C46H26Br6N8O12 in P-1 by SevenNet-l3i5+D3(BJ) (machine-learned potential) -> volume 11.1 Å³ per atom
BaNi2Zn3 in Cmcm, +1.12% shear strain between [001] and [010] by r2SCAN -> mean distance to the nearest neighbour 2.584 Å, shortest distance from Zn to its first shell of neighbours 2.447 Å, longest distance from Zn to its first shell of neighbours 2.810 Å
AlCu9NiRu in P3m1, trigonal by r2SCAN -> density of states within about 0.4 eV of the Fermi level 0.583 states/eV per atom
MnN2S2 in P-3m1, trigonal by PBEsol+DMFT -> largest lasting moment of a d shell in the paramagnet 3.183 μB, largest instantaneous moment of a d shell 3.414 μB
Ca2Sr2Sb2S in I4/mmm, tetragonal, +6.75% [001]/[110] shear strain by GLLB-SC -> hole mass (harmonic mean over directions) 0.409 m_e
stolzite (WPbO4), +0.5% [001] uniaxial strain by PBEsol -> mean electron effective mass 0.97 electron masses
PbCdSnS3 in P3m1 by PBEsol -> hole mass (harmonic mean over directions) 0.435 m_e
Ga2Te5 in Cmc2_1, orthorhombic, +0.8% [100] uniaxial strain by N12 -> computed band gap 0.79 eV [observed: Ga2Te5 (I4/m): smallest direct gap = 1.36 eV (film, optical absorption corrected for scattering)]
Al3InP3Sb in Pmm2, orthorhombic, +2% [001] uniaxial strain by HSE06@PBE -> computed band gap 1.42 eV
CoCsC4O4 in I-4, tetragonal, -1.5% biaxial strain in (001), no Poisson relaxation by HSE06 -> computed band gap 4.99 eV
CuCoS2 in P63/mmc by PBEsol -> formation energy -0.36 eV per atom
C6H11NSe5 in P1 by HSE06+D3 -> computed band gap 2.44 eV
ScCl3 in Pmmn, orthorhombic, constrained to the YCl3 lattice by HSE06+D3 -> onset of strong absorption (10 per μm) 5.208 eV, reflectance at 589 nm 8.241 %, refractive index at 589 nm 1.805, extinction coefficient at 589 nm 0.000, refractive index at 193 nm 2.316, extinction coefficient at 193 nm 0.501
Zn3Hg2MgTe6 in P3m1, trigonal, biaxial ε∥ = -1.2%, (10-10) plane by HSE06 -> volume 31.4 Å³ per atom
Ag2O in Imma by r2SCAN -> formation energy -0.10 eV per atom [observed: Ag2O (Pn-3m): formation enthalpy = -31.1 kJ/mol (298.15 K)]
InCaBr3 in R3m, rhombohedral by PBEsol -> lowest optical phonon at the zone centre (negative if imaginary) 16.29 cm⁻¹, mean electronic relative permittivity 3.615, long-wavelength refractive index (mean over directions) 1.901, birefringence (extraordinary less ordinary index) 0.009
WNi7 in Fm-3m, +1.6% uniaxial strain along [111] by SevenNet-l3i5 (machine-learned potential) -> energy relative to the unstrained cell 2.883 meV/atom, uniaxial stress, positive in tension 5.110 GPa
Re2Sc2BC2 in P1, triclinic by PBEsol -> formation energy -0.41 eV per atom
ZrTe2 in Pa-3 by r²SCAN+D3(BJ) -> energy relative to the R-3m structure 279.9 meV/atom
Al8P4As3Sb in P3m1, trigonal by HSE06 -> computed smallest direct gap 1.178 eV
PdUSb in P6_3/mmc, hexagonal by LDA -> formation energy -0.37 eV per atom
C16H11ClO in P1, -1% biaxial strain in the (001) plane by PET-MAD-S 1.6+D3(BJ) (machine-learned potential) -> volume 10.0 Å³ per atom [observed: unstrained C16H11ClO (P1): volume = 10.22 Å³/atom (100 K, diffraction)]
ZrTaNb in P3m1, -2.4% biaxial strain in the (0001) plane by r2SCAN -> strain normal to the (0001) plane 2.696 %
IrMoNb2 in Fm-3m, cubic by LDA -> elastic constant C44 102.4 GPa, Poisson's ratio (Hill average) 0.334, longitudinal speed of sound in a polycrystal 5.648 km/s, transverse speed of sound in a polycrystal 2.821 km/s, elastic Debye temperature 376.8 K
TiHf3O8 in R-3m, rhombohedral by PBEsol -> computed band gap 1.92 eV
C6H14F2N2O10Sn2 in P-1, triclinic, at a pressure of 2 GPa by rVV10 -> volume 9.0 Å³ per atom [observed: C6H14F2N2O10Sn2 (P-1) at ambient pressure: volume = 9.83 Å³/atom (diffraction)]
Ga2HgSe4 in I-4, tetragonal, constrained to the HgGa2S4 lattice by PBE0@PBE -> computed band gap 2.64 eV [observed: unstrained Ga2HgSe4 (defect chalcopyrite, I-4): band gap = 1.95 eV (298 K)]
Ga6InAs3Sb4 in R3m, rhombohedral by PET-OMat-S (machine-learned potential) -> shear modulus (Hill average) 26.47 GPa, Young's modulus (Hill average) 66.87 GPa, elastic constant C11 83.18 GPa, elastic constant C12 28.88 GPa, elastic constant C13 25.73 GPa, elastic constant C33 97.26 GPa
GaInS2Se in Cmc2_1, orthorhombic by HSE06+D3(BJ) -> computed band gap 2.40 eV
FeCs3Se4 in I4/mmm, tetragonal by PBEsol (remark: not the ground state) -> volume 38.4 Å³ per atom
Ga6Co5V in Immm, orthorhombic, biaxial ε∥ = +3%, (010) plane by PBEsol -> net magnetic moment 0.25 μB per atom
FeAsP in P2/m, monoclinic by HSE06 -> computed smallest direct gap 1.788 eV